- orthorhombic Zn2AuLaSi (#44), uniaxial [100] strain of +1.2%: r²SCAN volume 19.4 Å³ per atom
- trigonal Sn3ZrS5Te3 (#156), at a pressure of 1.5 GPa: r2SCAN+D3(BJ) volume 25.1 Å³ per atom
- orthorhombic Al6NiRh3 (#38), at a pressure of 12 GPa: r2SCAN+rVV10 volume 12.6 Å³ per atom
- LaPd5 (F-43m): vdW-DF-cx volume 17.6 Å³ per atom; vs experimental value: LaPd5 (P6/mmm): volume 17.97 Å³/atom (diffraction)
- orthorhombic CIF3 (#36), +0.75% biaxial strain parallel to (010): PBEsol+D3 volume 18.8 Å³ per atom
- orthorhombic Pb2Ta (#70), uniaxial [010] strain of +3%: PET-OMat-S (machine-learned potential) volume 25.0 Å³ per atom
- Cd3SbI3 (Pm): SG4 volume 40.8 Å³ per atom
- monoclinic C4H12CuN2O4 (#14), at a pressure of 0.5 GPa: rVV10 volume 8.2 Å³ per atom; vs experimental value: C4H12CuN2O4 (P21/c) at ambient pressure: volume 8.71 Å³/atom (295 K, diffraction)
- orthorhombic ZrSrSe3 (#62), uniaxial [001] strain of +0.5%: r²SCAN volume 26.3 Å³ per atom
- trigonal ordered Si1.5Sn0.5C (#156), at a pressure of 8 GPa: r²SCAN volume 14.4 Å³ per atom
- trigonal Ni2CoMo2Si4 (#156): r²SCAN volume 13.8 Å³ per atom
- fergusonite NbYO4, -2.25% biaxial strain parallel to (010): HSE06 volume 11.9 Å³ per atom; vs experimental value: unstrained NbYO4 (C2/c): volume 12.22 Å³/atom (diffraction)
- trigonal Al3PtCo2 (#156): EAM (force field) (remark: doubtful: it relaxed to a cell whose proportions differ from the given one's by over 8%) volume 14.3 Å³ per atom
- cubic PbPd7 (#225), at a pressure of 8 GPa: BEEF-vdW volume 15.9 Å³ per atom
- monoclinic ScYLi2S4 (#10): r²SCAN volume 19.2 Å³ per atom
- triclinic C6H2B2Cl2Se4 (#2): rVV10 volume 18.7 Å³ per atom